DFT results

Compound; Symmetry; Case; Theory; Remark; Highest-frequency Γ mode without LO–TO splitting [1/cm]; expt.
wurtzite GeSi; P63mc; +2.4% (0001) biaxial strain; DFT (r2SCAN); without LO-TO splitting; 406; Si0.5Ge0.5 (diamond-type random alloy, Fd-3m): highest zone-centre phonon 490 cm⁻¹ (film, 300 K, Raman scattering)
SSe3Ti2; P3m1; -; PBE+D3(BJ); without LO-TO splitting; 361; -
ZrCl4; P2/c; -3.6% biaxial strain in the (001) plane; PBE+D3(BJ); without LO-TO splitting; 398; -
BaCGeO; P3m1; -; MACE-MPA-0+D3(BJ) (machine-learned potential); without LO-TO splitting; 450; -
CdHgSSe; P3m1; -0.8% uniaxial deformation along [0001]; MACE-MPA-0 (machine-learned potential); without LO-TO splitting; 238; -
LiGa2; Fm-3m; on the lattice of AuGa2; DFT (PBE); without LO-TO splitting; 344; -
CrHf3Mo2N6; P3m1; -; SevenNet-l3i5 (machine-learned potential); "not the ground state; without LO-TO splitting"; 574; -
alpha-Sn; Fd-3m; -; DFT (r2SCAN); without LO-TO splitting; 190; Sn (alpha-Sn, diamond structure, Fd-3m): highest zone-centre phonon 197 cm⁻¹ (film, Raman spectroscopy)
HfO4Sn; Cmmm; -0.5% uniaxial deformation along [010]; PET-MAD-S 1.6 (machine-learned potential); without LO-TO splitting; 784; -
t-O2Zr; -; +2.4% uniaxial deformation along [001]; rigid-ion Morse (force field); "doubtful: this method may have relaxed the cell to another structure than the given one; without LO-TO splitting"; 719; unstrained O2Zr (tetragonal, P42/nmc): highest zone-centre phonon 648 cm⁻¹ (powder, Raman spectroscopy)
Ruddlesden-Popper O4Sr2Zr; -; -; rigid-ion Morse (force field); without LO-TO splitting; 916; -
tetragonal Si2W; -; -; AM05; without LO-TO splitting; 457; Si2W (I4/mmm): highest zone-centre phonon 450 cm⁻¹ (film, Raman scattering)
AgAl; P213; -; DFT (PBE); without LO-TO splitting; 262; -
Co2NiSi6; I4/mmm; +2% uniaxial deformation along [100]; DFT (PBE); without LO-TO splitting; 404; -
AsS4Ta; Cmmm; -; MACE-MPA-0 (machine-learned potential); without LO-TO splitting; 361; -
Pb4SSe3; P4/mmm; -4.5% uniaxial strain along [001], other dimensions held; GFN1-xTB (tight binding); without LO-TO splitting; 287; -
CdCo2O6Si; P-3m1; -; MACE-MPA-0 (machine-learned potential); "doubtful: it relaxed to a cell whose proportions differ from the given one's by over 8%; without LO-TO splitting"; 617; -
LiGaAsCl; I212121; at 1.5 GPa; DFT (PBE); without LO-TO splitting; 351; -
Ge2O7SnZn; C2; -; MACE-MPA-0 (machine-learned potential); without LO-TO splitting; 889; -
PtSe2; -; sheet; MACE-MPA-0 (machine-learned potential); without LO-TO splitting; 208; -
wurtzite CuI; -; -; PBEsol+U; without LO-TO splitting; 147; CuI (F-43m): highest zone-centre phonon 133 cm⁻¹ (single crystal, 80 K, Raman)
KLaO6Ti2; Amm2; -; MACE-MPA-0 (machine-learned potential); without LO-TO splitting; 740; -
CaF2-type CoSi2; -; -1.5% (001) biaxial strain; DFT (PBEsol); without LO-TO splitting; 361; -
half-Heusler BiCoZr; -; -1.5% uniaxial deformation along [110]; DFT (PBEsol); without LO-TO splitting; 230; -
Ga4N3P; P-43m; -; DFT (PBE); without LO-TO splitting; 534; -
L10 CuNi; P4/mmm; +3% uniaxial deformation along [100]; DFT (PBEsol); without LO-TO splitting; 289; -
CoGe3Ni2Si3; I-4m2; -; PET-OMat-S (machine-learned potential); without LO-TO splitting; 319; -
Cu2O; Pn-3m; +1.5% uniaxial strain along [110]; MACE-MPA-0 (machine-learned potential); without LO-TO splitting; 597; unstrained Cu2O (Pn-3m): highest zone-centre phonon 79 meV (Γ4- (Γ15-) mode)
KRbS3; Cmc21; -1.5% uniaxial deformation along [001]; DFT (PBEsol); without LO-TO splitting; 455; -
BiNbSi; P4/nmm; -; DFT (PBEsol); without LO-TO splitting; 364; -
HfO8V3; C2/m; -; CHGNet 0.3.0 (machine-learned potential); without LO-TO splitting; 668; -
L10 CoNi; -; -; MEAM (force field); without LO-TO splitting; 308; -